{"compound": "CdTe", "system": "(110) surface slab, ca. 9 Å thick, outermost tellurium exchanged for selenium", "method": "HSE06@PBE", "calculated band gap [eV]": 1.84}
{"compound": "fluorite-type CoSi₂", "space_group": "#225", "system": "Pt_Co defect, 1 out of 8", "method": "DFT (PBE)", "remark": "doubtful: it includes the strain energy of another functional's geometry", "ΔE_sub [eV]": 0.11}
{"compound": "Nb₂O₅", "space_group": "#10", "experiment": "Nb2O5 (C2/c): volume = 11.91 Å³/atom (diffraction)", "method": "DFT-LDA", "V/N [A^3/atom]": 13.5}
{"compound": "ordered Sc₀.₇₅Al₀.₂₅N", "space_group": "#12", "system": "(0 1 0) surface, t_film = 6.2 Å", "method": "DFT-LDA", "ionization potential [eV]": 3.81}
{"compound": "wurtzite HgS", "space_group": "P63mc", "system": "(10-10) surface, 14.4 Å film", "method": "DFT (PBEsol)", "electron affinity (EA) [eV]": 5.23}
{"compound": "Heusler MnCo₂Si", "system": "(1 1 0) surface, t_film = 3.9 Å", "method": "DFT-LDA", "remark": "doubtful", "spin polarization near E_F [%]": 15.05}
{"compound": "HfZr₃C₂N₂", "space_group": "#5", "method": "DFT (PBE)", "calculated band gap [eV]": 0.00}
{"compound": "NbWSe₃Te", "space_group": "#156", "system": "Ta_Nb defect, 1 out of 4", "method": "DFT (PBEsol)", "remark": "doubtful: it includes the strain energy of another functional's geometry", "ΔE_sub [eV]": 0.26}
{"compound": "NbW₃S₅Se₃", "space_group": "#8", "system": "Va_W[0] defect (next to 5 S and 1 Se), 24-atom supercell, referenced to the pure elements", "method": "optB86b-vdW", "remark": "doubtful: it includes the strain energy of another functional's geometry", "formation energy E_f [eV]": 5.46}
{"compound": "YBr", "space_group": "#164", "system": "2D slab, N = 3 layers", "method": "r2SCAN+D3(BJ)", "average nearest-neighbor distance [Å]": 2.909, "vertical height h between the lowest and highest atoms [Å]": 26.74, "mean layer spacing [Å]": 9.992}
{"compound": "PdSe", "space_group": "#194", "system": "(112̄0) surface, t_film = 3.8 Å", "method": "DFT (PBEsol)", "electronic DOS in a window of about ±0.4 eV centered on the Fermi energy [states/eV per atom]": 1.032}
{"compound": "rock-salt ZrN", "space_group": "Fm-3m", "system": "(001) surface, 11.4 Å film", "method": "r2SCAN meta-GGA", "surface formation energy [J/m²]": 1.57}
{"compound": "CaMgSi", "space_group": "#62", "system": "(0 1 0) surface, t_film = 11.0 Å", "experiment": "bulk CaMgSi (Pnma): band gap = 0.26 eV (photoemission)", "method": "HSE06 hybrid DFT", "calculated band gap [eV]": 0.54}
{"compound": "HfSnS₄", "space_group": "#4", "system": "(1 0 0) surface, t_film = 18.6 Å", "method": "DFT (PBEsol)", "surface formation energy [J/m²]": 0.55}
{"compound": "SrCuO₂", "space_group": "#63", "system": "(0 0 1) surface, t_film = 6.0 Å", "method": "DFT-LDA", "electronic DOS in a window of about ±0.2 eV centered on the Fermi energy [states/eV per atom]": 0.724}
{"compound": "MgZnAsCl", "space_group": "#156", "system": "2D slab, 1-layer slab", "method": "r2SCAN+D3(BJ)", "remark": "doubtful", "ionization potential [eV]": 2.69}
{"compound": "Co₃NiSi₈", "space_group": "#47", "system": "Fe_Co defect (site 2 of 2), 1 out of 6", "method": "DFT (PBE)", "electronic DOS in a window of about ±0.4 eV centered on the Fermi energy [states/eV per atom]": 0.310}
{"compound": "Ta₃CN₂", "space_group": "#38", "method": "RPBE", "remark": "doubtful: it includes the strain energy of another functional's geometry", "formation enthalpy [eV/atom]": -0.92}
{"compound": "Ga₂AlAs₃", "space_group": "#8", "system": "Sn_Ga defect, 1 out of 10", "method": "r2SCAN meta-GGA", "remark": "doubtful: it includes the strain energy of another functional's geometry", "ΔE_sub [eV]": 1.75}
{"compound": "ordered GaAs₀.₅Sb₀.₅", "space_group": "#156", "system": "(112̄0) surface, t_film = 4.2 Å", "method": "r2SCAN meta-GGA", "surface formation energy [J/m²]": 0.43}
{"compound": "Cs₃Cu₂AuZr₃N₆", "space_group": "#21", "method": "DFT (PBE)", "V/N [A^3/atom]": 21.2}
{"compound": "In2TeSe", "space_group": "P63mc", "method": "HSE06 hybrid DFT", "calculated width of the largest electronic gap close to E_F [eV]": 0.913, "calculated energy separation between the highest filled and lowest empty states [eV]": 0.913}
{"compound": "Sr₂Bi₂O₄BrCl", "space_group": "#38", "method": "DFT (PBE)", "hole effective mass (harmonic mean over directions) [m_0]": 2.857, "ω_max(Γ) of the simulation cell [cm^-1]": 535.5, "ΔE_mix vs. Cmcm SrBiO₂Br and Cmcm SrBiO₂Cl [meV atom⁻¹]": 1.722}
{"compound": "BiSbTe₃", "space_group": "#12", "system": "2D slab, N = 2 layers", "method": "HSE03", "calculated band gap [eV]": 0.62}